Calculated properties

Calculations on TaRhCo2 (space group P4/mmm) with DFT-PBEsol yield a density of states within about 0.2 eV of the Fermi level of 0.848 states/eV per atom, a mean Fermi velocity of 3.108 10⁵ m/s, a Drude plasma energy (mean over directions) of 4.643 eV, a Drude plasma energy (in the basal plane) of 4.574 eV, a Drude plasma energy (along c) of 4.779 eV and a resistivity times mean free path, ρλ (mean over directions) of 9.618 10⁻¹⁶ Ω m². With DFT (LDA), we obtain for HfWSiPd (space group Pmmm) a density of states within about 0.2 eV of the Fermi level of 0.552 states/eV per atom and a mean Fermi velocity of 3.296 10⁵ m/s. With DFT-PBE, we obtain for TaGe (space group P6_3/mmc) (P = 4 GPa, initial structure type NiAs) a density of states within about 0.2 eV of the Fermi level of 0.477 states/eV per atom, a mean Fermi velocity of 5.605 10⁵ m/s and an enthalpy relative to the zinc blende structure of -1341 meV/atom. Calculations on VNbN2 (space group P4/mmm) with revTPSS yield a density of states within about 0.2 eV of the Fermi level of 0.643 states/eV per atom, a mean Fermi velocity of 4.523 10⁵ m/s, a spin polarisation near the Fermi level of 29.78 % and a largest spin moment on one atom of 1.181 μB. When Ni (Fm-3m) is measured, the shear modulus is 76 GPa (typical value), the Young's modulus is 200 GPa (annealed) and the C11 is 248.1 GPa (single crystal, 300 K). With DFT-PBEsol, we obtain for Ni (space group Fm-3m) a density of states within about 0.2 eV of the Fermi level of 1.633 states/eV per atom, a mean Fermi velocity of 2.874 10⁵ m/s, a spin polarisation near the Fermi level of -79.17 %, a shear modulus (Hill average) of 104.2 GPa, a Young's modulus (Hill average) of 270.9 GPa and an elastic constant C11 of 309.5 GPa. Calculations on SbAgSn2Al2 (space group P-6m2) (under an applied pressure of 1.5 GPa) with DFT (LDA) (remark: doubtful) yield a density of states within about 0.2 eV of the Fermi level of 0.341 states/eV per atom. With optB86b-vdW, we obtain for Ge3C2 (space group Imm2) a density of states within about 0.2 eV of the Fermi level of 0.155 states/eV per atom. With DFT-r2SCAN, we obtain for CoAl3 (space group P4/mmm) (+2.4% biaxial strain in the (001) plane) a density of states within about 0.2 eV of the Fermi level of 0.461 states/eV per atom, a mean Fermi velocity of 5.614 10⁵ m/s and a mean in-plane stress, positive in tension of 4.637 GPa. With DFT (LDA), we obtain for Ru2SrBaO6 (space group Imm2) (+1% biaxial strain parallel to (001)) (remark: doubtful) a density of states within about 0.2 eV of the Fermi level of 0.721 states/eV per atom. With DFT-PBE, we obtain for SnGe3 (space group R3m) a density of states within about 0.2 eV of the Fermi level of 0.080 states/eV per atom. With RPBE, we obtain for Ag7Li (space group Fm-3m) (-1.6% uniaxial deformation along [110]) a density of states within about 0.2 eV of the Fermi level of 0.271 states/eV per atom. Calculations on Mo3TaCN (space group Cm) (+0.75% biaxial strain parallel to (001)) with DFT-PBEsol yield a density of states within about 0.2 eV of the Fermi level of 0.560 states/eV per atom, an energy relative to the unstrained cell of 1.878 meV/atom and a mean in-plane stress, positive in tension of 3.259 GPa. With DFT-PBE, we obtain for Al2FeRu (space group P4/mmm) (under an applied pressure of 4 GPa) a density of states within about 0.2 eV of the Fermi level of 0.909 states/eV per atom, a mean Fermi velocity of 3.564 10⁵ m/s and a spin polarisation near the Fermi level of -46.98 %. With DFT (LDA), we obtain for RuLa2SbO6 (space group Fm-3m) a density of states within about 0.2 eV of the Fermi level of 0.278 states/eV per atom. With DFT-PBE, we obtain for ZrTaSiGe (space group Pmm2) (at 16 GPa) a density of states within about 0.2 eV of the Fermi level of 0.421 states/eV per atom. Calculations on CaBe2Ge2-type Pd2SrSb2 with DFT-PBE yield a density of states within about 0.2 eV of the Fermi level of 0.480 states/eV per atom.